{"compound": "In3Ga2AlN6", "space_group": "#156", "method": "DFT (PBEsol)", "elastic-constant Debye temperature TD [K]": 474.3}
{"compound": "Rb2InScSe4", "space_group": "#121", "method": "DFT (PBEsol)", "elastic stiffness coefficient c13 [GPa]": 10.33, "elastic stiffness coefficient c33 [GPa]": 70.83, "elastic stiffness coefficient c44 [GPa]": 10.57}
{"compound": "Mg2OsH6", "space_group": "#225", "system": "-1% isotropic strain within the (111) plane", "method": "SevenNet-0 (machine-learned potential)", "strain energy per atom [meV per atom]": 0.688, "mean biaxial stress (tension positive) [GPa]": -1.328}
{"compound": "Ba2SrIrO6", "space_group": "#225", "method": "r2SCAN meta-GGA", "remark": "not the ground state; doubtful: it includes the strain energy of another functional's geometry", "formation energy [eV per atom]": -2.23}
{"compound": "PtNi3Ge4", "space_group": "#146", "method": "r2SCAN meta-GGA", "remark": "doubtful: it includes the strain energy of another functional's geometry", "formation energy [eV per atom]": -0.09}
{"compound": "orthorhombic ZnSb", "space_group": "Pbca", "system": "+2% uniaxial strain along [100]", "method": "DFT (PBEsol)", "remark": "without LO-TO splitting", "top zone-centre optical mode [cm^-1]": 202, "measured": "unstrained ZnSb (orthorhombic, Pbca): highest zone-centre phonon = 195 cm⁻¹ (single crystal, infrared reflectivity)"}
{"compound": "MnPS3 (manganese phosphorus trisulfide)", "system": "free-standing 2D crystal, cell parameters taken from MnPSe3", "method": "DFT-LDA", "WF [eV]": 5.35}
{"compound": "W3NbS4Te4", "space_group": "#6", "system": "-2.4% isotropic strain within the (010) plane", "method": "optB86b-vdW", "calculated bandgap energy [eV]": 0.00}
{"compound": "phoenicochroite (CrPb2O5)", "system": "+1.6% strain applied along the [100] axis", "method": "DFT-LDA", "volume per atom [A^3/atom]": 15.3, "measured": "unstrained CrPb2O5 (C2/m): volume = 16.27 Å³/atom (293 K, diffraction)"}
{"compound": "TiTaNb5N7", "space_group": "#107", "system": "+2.4% shear deformation between [001] and [100]", "method": "DFT (PBE)", "electronic density of states near the Fermi level (within about 0.4 eV) [states/eV per atom]": 0.453, "strain energy per atom [meV per atom]": 1.566, "shear component of the stress tensor [GPa]": 2.014}
{"compound": "In3AlN4", "space_group": "#12", "system": "+2% strain applied along the [010] axis", "method": "PET-MAD-S 1.6+D3(BJ) (machine-learned potential)", "strain energy per atom [meV per atom]": 4.418, "tension-positive uniaxial stress [GPa]": 5.990}
{"compound": "Li2PdO2", "space_group": "#71", "method": "PET-OMat-S (machine-learned potential)", "frequency of the lowest Γ-point optical mode (negative values denote imaginary frequencies) [cm^-1]": 208.0}
{"compound": "anticotunnite lithium sulfide", "method": "DFT (PBEsol)", "ρ [g/cm³]": 1.813, "average nearest-neighbor distance [angstrom]": 2.411, "lattice parameter a [angstrom]": 6.229, "lattice parameter b [angstrom]": 3.764, "cell length c [angstrom]": 7.178, "mean first-shell distance ⟨R⟩ for the Li site [angstrom]": 2.462, "measured": "Li2S (Fm-3m): density = 1.64 g/cm³"}
{"compound": "zincblende aluminum nitride", "system": "at a pressure of 3 GPa", "method": "PW91", "volume per atom [A^3/atom]": 10.5, "measured": "AlN (P63mc) at ambient pressure: volume = 10.43 Å³/atom (diffraction)"}
{"compound": "Sn3ZnO4", "space_group": "Pmm2", "system": "-0.75% biaxial strain in the (001) plane", "method": "PBE+D3(BJ)", "remark": "without LO-TO splitting", "top zone-centre optical mode [cm^-1]": 549}
{"compound": "LiNbO3 (lithium niobate)", "space_group": "#38", "method": "DFT (PBE)", "calculated direct gap Eg,dir [eV]": 3.499, "measured": "LiNbO3 (R3c): smallest direct gap = 4.12 eV (optical absorption)"}
{"compound": "In3Ga2P5", "space_group": "#119", "system": "+1.2% strain applied along the [100] axis", "method": "DFT (PBE)", "effective mass of electrons [m_e]": 0.06}
{"compound": "Cu3Au-type MnNi3", "system": "+0.5% isotropic strain within the (111) plane", "method": "DFT (PBE)", "remark": "doubtful: it includes the strain energy of another functional's geometry", "strain energy per atom [meV per atom]": -4.331}
{"compound": "FeNiTe2", "space_group": "#164", "system": "-3.6% isotropic strain within the (11-20) plane", "method": "DFT (PBEsol)", "volume per atom [A^3/atom]": 16.4}
{"compound": "MgNiZn", "space_group": "#74", "system": "at a pressure of 9 GPa", "method": "DFT-LDA", "volume per atom [A^3/atom]": 12.8}
{"compound": "ZrHfGe2S8", "space_group": "#71", "method": "r2SCAN meta-GGA", "remark": "doubtful: it includes the strain energy of another functional's geometry", "formation energy [eV per atom]": -0.86}
{"compound": "Ga4P3N", "space_group": "#215", "method": "DFT (PBE)", "volume per atom [A^3/atom]": 18.3}
{"compound": "Sn4SSe3", "space_group": "#123", "method": "DFT (PBEsol)", "calculated bandgap energy [eV]": 0.00, "measured": "Sn4SSe3 (alloy, Pnma): band gap = 0.94 eV (300 K)"}
{"compound": "TaWN2", "space_group": "#8", "system": "under biaxial strain of +1.6% in the (001) plane, other dimensions fixed", "method": "r2SCAN meta-GGA", "electronic density of states near the Fermi level (within about 0.4 eV) [states/eV per atom]": 0.402, "strain energy per atom [meV per atom]": 12.03, "mean biaxial stress (tension positive) [GPa]": 9.787}